- Ti5Si3C [P63/mcm]: DFT-PBEsol lattice constant a 7.414 Å, lattice constant c 5.108 Å
- Al2 Ge1 O7 Si1(010) [Cm], 3.9 Å film: DFT-r2SCAN surface energy 2.38 J/m²
- Co1 Ge1 Ni1 Si1 [Pmc2$_{1}$]: DFT-PBE formation energy -0.38 eV per atom
- NaAuF$_{4}$ (sodium tetrafluoroaurate) [I4/mcm]: DFT-r2SCAN lattice constant a 5.585 Å, lattice constant c 10.43 Å [observed: a = 5.64, c = 10.49 Å (powder diffraction)]
- C5 Si4 Ti1 [R3m], neutral silicon-on-titanium antisite defect (Si$_\text{Ti}$), 40-atom cell, from the pure elements: DFT-PBEsol formation energy -0.31 eV
- Ca1 Sn3 Te4 [Pm$\bar{3}$m]: DFT (LDA) (remark: doubtful) energy of mixing from SnTe and CaTe in the Fm-3m structure 12.76 meV/atom
- Pb1 Sn1 Te2(11$\bar{2}$0) [R$\bar{3}$m], 4.5 Å film: DFT-PBEsol mean distance to the nearest neighbour 2.958 Å, distance between the film's outermost nuclei 2.316 Å, shortest distance between two atoms 2.935 Å
- Ag (silver) [Fm$\bar{3}$m], (001) slab, 12.2 Å film: DFT-PBE (remark: doubtful: it includes the strain energy of another functional's geometry) surface energy 0.79 J/m² [observed: Ag (Fm-3m): mean surface energy = 1.14 J/m² (crystal-vapor)]
- PtNiAl3 [P3m1], (11-20) surface, 4.1 Å film: DFT-PBEsol work function 4.58 eV
- InGaScAlO6 [Cm]: DFT (LDA) calculated band gap 2.80 eV
- HfS$_{3}$ (hafnium trisulfide) [P2$_{1}$/m]: PBE+D3(BJ) volume 19.9 Å³ per atom
- Zn3Si2GeN6 [P31m]: DFT-PBE (remark: doubtful: the gap is so narrow that the bands may be crossed or inverted) calculated smallest direct gap 0.025 eV
- Ir1 Re3 [I4/mmm]: DFT-PBEsol volume 14.4 Å³ per atom
- B1 indium nitride(001), 11.8 Å film: PBE+SOC work function 4.18 eV
- AgCu2Sn [P-6m2], Cd substituting for Sn, 1 in 8: DFT-r2SCAN density of states within about 0.4 eV of the Fermi level 0.375 states/eV per atom
- ordered Si$_{1.5}$Ge$_{0.5}$C [I$\bar{4}$m2]: MACE-MPA-0 (machine-learned potential) (remark: doubtful: it relaxed to a cell whose proportions differ from the given one's by over 8%) bulk modulus 144 GPa
- InGaZnO4 [R3m], Hg substituting for Ga, 1 in 4: r²SCAN+rVV10 (remark: doubtful) net spin moment of the cell 0.997 μB
- Ni1 Pd1 Si2(110) [Pmm2], 4.6 Å film: DFT-PBEsol work function 4.92 eV
- Hf2TiC3 [P-3m1], V substituting for Ti, 1 in 4: DFT-r2SCAN lattice constant a 3.205 Å, lattice constant c 7.815 Å, mean distance from the doped site to its 6 nearest neighbours 2.188 Å, change in volume per atom -1.037 %
- Fe2 Ni3(100) [C2/m], 3.6 Å film: DFT-PBE (remark: doubtful: the k-mesh, or the interpolation on it, may be too coarse) density of states within about 0.2 eV of the Fermi level 1.023 states/eV per atom, spin polarisation near the Fermi level -64.94 %
- Ga1 In1 S1 Se1, lead on the indium site (Pb$_\text{In}$) in a sheet, 1 in 9: DFT-HSE06 calculated widest gap near the Fermi level 1.438 eV, largest spin moment on one atom 0.233 μB
- ScN (scandium nitride), thin film exposing the (001) face, about 9 Å thick, with Y for the outermost Sc: HSEsol ionization potential 2.85 eV
- Al2 Ga1 N3 [Cm], neutral vacant nitrogen site (Va$_\text{N}$) (site 6 of 6), 24-atom cell: r²SCAN+D3(BJ) (remark: doubtful: the moment doesn't fit the electron count, so bands are partly filled on this k-mesh) net spin moment of the cell 0.663 μB, largest spin moment on one atom 0.084 μB
- C2 In1 Sc6 Sn1 [Fm$\bar{3}$m]: DFT (LDA) (remark: doubtful: it includes the strain energy of another functional's geometry) energy of mixing from Sc3SnC and Sc3InC in the Pm-3m structure -12.88 meV/atom
- ordered PbS$_{0.4}$Se$_{0.6}$ [C2/m], neutral vacant sulfur site (Va$_\text{S}$), 30-atom cell: rSCAN calculated widest gap near the Fermi level 0.391 eV, calculated gap between filled and empty levels 0.391 eV
- GaS (gallium(II) sulfide) [R$\bar{3}$m], nanosheet, 1 layer: HSE06@PBE calculated smallest direct gap 3.443 eV [observed: GaS (3-layer polytype, R-3m): band gap = 2.55 eV (film, room-temperature photoluminescence)]
- ordered Al$_{0.25}$In$_{0.75}$ [Pm$\bar{3}$m]: DFT-r2SCAN volume 24.0 Å³ per atom
- Co1 Fe1(010) [Cmmm], 4.0 Å film: DFT-PBE work function 4.81 eV
- Na2Ag2SeTe [P4mm]: DFT-PBEsol (remark: doubtful: the gap is so narrow that the bands may be crossed or inverted) calculated band gap 0.07 eV
- Nb2 S1 Se7 W2 [Pm], antimony on the selenium site (Sb$_\text{Se}$) (site 7 of 7), 7.14% Sb: r²SCAN+D3(BJ) density of states within about 0.4 eV of the Fermi level 0.335 states/eV per atom
- ordered Sc$_{0.5}$Al$_{0.5}$N(101) [I4$_{1}$/amd], 7.7 Å film: DFT-PBEsol mean distance to the nearest neighbour 1.971 Å, distance between the film's outermost nuclei 6.832 Å, shortest distance between two atoms 1.914 Å
- monoclinic GeAs [C2/m], sheet, 2 layers: DFT (LDA) ionization potential 5.07 eV